First-principles data

Formula & Space group & Case & Theory & Remark & Static permittivity & lab value \\
\hline
rhombohedral InGaO$_3$ & R3c & +3% (0001) biaxial strain, out-of-plane dimension fixed & DFT (PBEsol) & doubtful & 18.8 & - \\
pyrite-type CdS$_2$ & Pa$\bar{3}$ & uniaxial strain ε = +1% along [111] & DFT (PBEsol) & - & 14.4 & - \\
orthorhombic SrZrO$_3$ & Imma & - & DFT (PBEsol) & - & 43.3 & SrZrO3 (Pnma): static permittivity 30 (ceramic, at 7 GHz) \\
hexagonal La2O3 & P-3m1 & -1% uniaxial strain along [0001] & DFT (PBE) & - & 30.2 & unstrained La2O3 (P-3m1): static permittivity 30 (approximate) \\
beta-Ge$_3$N$_4$ & P6$_3$/m & - & DFT (PBEsol) & - & 10.2 & Ge3N4 (amorphous): static permittivity 8 (CVD film) \\
NaLiClBr & R3m & at 0.5 GPa & DFT (PBE) & - & 11.0 & - \\
cristobalite-like BPO$_4$ & - & -3% equibiaxial strain in (001) & DFT (PBE) & - & 5.0 & - \\
zinc-blende SiC & - & -1.5% equibiaxial strain in (110) & DFT (PBEsol) & - & 10.3 & unstrained SiC (F-43m): static permittivity 9.72 \\
Al3P2As & Pmm2 & - & DFT (PBE) & - & 10.8 & - \\
chalcopyrite ZnSiAs$_2$ & - & - & DFT (PBEsol) & doubtful & 14.6 & - \\
LuGaO3 & P3m1 & - & DFT (PBEsol) & - & 13.6 & - \\
trigonal LaYS$_3$ & P3m1 & under uniaxial strain of +3.6% in the [0001] direction, other dimensions fixed & DFT (PBE) & doubtful & 24.1 & - \\